Calculated properties

Zr2FeIn, (110) film, about 9 Å thick (on the ordered crystal's own axes), with Sn for the outermost In / BEEF-vdW / density of electronic states g(E) within roughly 0.2 eV on either side of the Fermi level 0.686 states/eV per atom
HfTi2SnS8 (P3m1), P substituting for S (site 6 of 8), 1 in 24 / r2SCAN+D3(BJ) / cell length a 3.542 Å / c lattice constant 23.18 Å / average distance from the dopant site to its 3 nearest neighbors 2.458 Å / per-atom volume change ΔV/V0 -0.943 %
tetragonal SrPd2ZnAl (I-4m2), (100) surface, 8.3 Å thick / PBEsol / density of electronic states g(E) within roughly 0.2 eV on either side of the Fermi level 0.495 states/eV per atom
orthorhombic RuNi5 (Pmmn), (010) surface, 3.7 Å thick / HSE06 / work function φ 4.34 eV
nickel monosilicide, (001)-cut slab, about 8 Å thick, with platinum in place of the outermost nickel / PBEsol / mean nearest-neighbour distance 2.287 Å / z_max − z_min of the atomic positions 7.530 Å / substituent–host nearest-neighbor distance in the film 2.387 Å
monoclinic CsRbSb2S4 (C2) / vdW-DF-C09 / calculated Eg 1.83 eV
Ni2AuCu (I-4m2), neutral Au vacancy, 32-atom cell / PBEsol+DMFT / maximum long-time d-shell magnetic moment in the paramagnetic phase 0.415 μB / maximum short-time (τ = 0) d-shell moment 1.018 μB
orthorhombic RhPt5 (Cmmm) / r2SCAN+SOC / volume 15.0 Å3/atom
monoclinic AsS2 (C2), ultrathin sheet, 1 monolayer / r2SCAN+D3(BJ) / CBM depth below vacuum 3.39 eV
PdNi4, (110)-cut slab, slab thickness ca. 9 Å, Miller indices {100} referred to the underlying cubic lattice / HISS (remark: doubtful: the run may have ended in a false, metastable or unconverged electronic or spin state) / net spin moment 0.78 μB per atom
monoclinic Ba2InSbSe5 (P2_1), aluminum incorporated on the indium sublattice, 25% Al doping / HISS (remark: doubtful: the cells may differ in a second way, such as a distortion that only some of them made, so their differences needn't come from the stated change) / calculated largest eigenvalue gap in the neighborhood of the Fermi level 1.685 eV / calculated E_gap (HOMO-LUMO) 1.685 eV; vs measured: undoped Ba2InSbSe5 (orthorhombic): band gap 1.92 eV
monoclinic MgZnSe2 (Cm), neutral selenium-site vacancy (next to 4 Zn), in-plane biaxial strain of +0.8%, (10-10) orientation (pseudocubic {211}), 32-atom simulation cell, elemental phases as reference / LDA (remark: doubtful: it includes the strain energy of another functional's geometry) / formation energy 3.76 eV
A15 Ta3Au, sodium incorporated on the gold sublattice, 1-in-8 replacement / PET-MAD-S 1.6 (machine-learned potential) / energy of substitution 3.65 eV
scheelite-type lutetium orthovanadate, (101) surface, 13.5 Å thick / r2SCAN+D3(BJ)-ATM / IP 6.36 eV
monoclinic La6PSb5 (C2/m), (010) surface, 13.5 Å thick / HSE06 / density of electronic states g(E) within roughly 0.2 eV on either side of the Fermi level 0.149 states/eV per atom
monoclinic Ga4TeSe3 (P2_1/m), neutral native gallium interstitial, 32-atom supercell, elemental reference states / MACE-MPA-0+D3(BJ) (machine-learned potential) / formation energy 0.72 eV
hexagonal Y3IrAu2In3 (P-62m) / SevenNet-0 (machine-learned potential) / elastic modulus C44 18.50 GPa / ν_VRH 0.457 / aggregate compressional wave velocity VP 3.142 km/s / transverse wave speed cT in a polycrystalline solid 0.889 km/s / θD from the mean sound velocity 106.2 K
tetragonal Na2AgAsS4 (I-4), neutral antisite sulfur on the silver sublattice, 32-atom simulation cell / WC / calculated largest eigenvalue gap in the neighborhood of the Fermi level 0.659 eV / calculated E_gap (HOMO-LUMO) 0.162 eV
orthorhombic Ta3Pd (Cmmm), (100) surface, 5.2 Å thick / mBEEF (remark: doubtful: it includes the strain energy of another functional's geometry) / γ_surf 2.52 J/m²
Mg6SSe5 (C2/m), (010) surface, 11.5 Å film / SCAN / CBM depth below vacuum 3.47 eV
monoclinic HfZrS4 (C2/c), neutral native sulfur interstitial, 36-atom simulation cell / HSE06+D3(BJ) / calculated largest eigenvalue gap in the neighborhood of the Fermi level 1.814 eV / calculated E_gap (HOMO-LUMO) 1.814 eV
tetragonal CaMgLaAg (P4mm), (110) surface, 5.3 Å thick / mBEEF (remark: doubtful: it includes the strain energy of another functional's geometry) / γ_surf 0.68 J/m²
TaV2SnS8 (P2/m), Ga substituting for V (site 2 of 2), 1 in 4 / PBEsol+DMFT / maximum long-time d-shell magnetic moment in the paramagnetic phase 1.764 μB / maximum short-time (τ = 0) d-shell moment 2.275 μB
monoclinic SrScCuTe3 (P2_1/m), (010) surface, 8.4 Å thick / HSE06 / calculated smallest direct gap 2.061 eV
orthorhombic LaPd4Ga (Cmmm) / MACE-MPA-0 (machine-learned potential) / formation enthalpy -0.80 eV per atom
tetragonal Ti4ZnGe7 (I-4m2), neutral antisite germanium on the titanium sublattice (10-fold site), 48-atom supercell, elemental reference states / PBEsol / formation energy 3.66 eV
V2O5 (P21/c) / SevenNet-l3i5+D3(BJ) (machine-learned potential) / volume 15.0 Å3/atom; vs measured: V2O5 (Pmmn): volume 12.91 Å³/atom (diffraction)
tetragonal Cd4OF6 (P4_2/nmc), neutral cadmium-site vacancy, 44-atom simulation cell / HSE06 (remark: doubtful) / calculated largest eigenvalue gap in the neighborhood of the Fermi level 1.966 eV
Cs2SrCdCl6 (Fm-3m), neutral Cs vacancy, 30-atom cell, from the pure elements / r2SCAN+D4 / formation energy 6.23 eV
rhombohedral Ti3NbC2N2 (R3m) / PBEsol / formation enthalpy -1.31 eV per atom
Hf2NbTi2C5 (R-3m), Ag substituting for Ti, 1 in 8 / PBEsol / density of electronic states g(E) within roughly 0.4 eV on either side of the Fermi level 0.308 states/eV per atom
o-LuFeO3, (001) surface, 10.1 Å thick / HSE06 / CBM depth below vacuum 3.19 eV